Benchmark for Li2CuSn (F-43m)

Volume
- calculated, PET-MAD-S 1.6 (machine-learned potential): 15.24 Å³/atom
- calculated, DFT-r2SCAN: 15.31 Å³/atom
- calculated, PET-OMAD-S (machine-learned potential): 14.95 Å³/atom
- calculated, DFT-PBE: 15.69 Å³/atom
- calculated, DFT-PBEsol: 15.01 Å³/atom
- calculated, PET-OMat-S (machine-learned potential): 15.58 Å³/atom
- calculated, DFT (LDA): 14.4 Å³/atom
- calculated, rVV10: 16.04 Å³/atom
- calculated, r2SCAN+rVV10: 15.12 Å³/atom
- lab: 15.49 Å³/atom (diffraction)

Lattice constant a
- calculated, DFT-PBEsol: 6.215 Å
- calculated, DFT-r2SCAN: 6.251 Å
- lab: 6.282 Å (powder X-ray diffraction)
- lab: 6.279 Å (powder X-ray diffraction)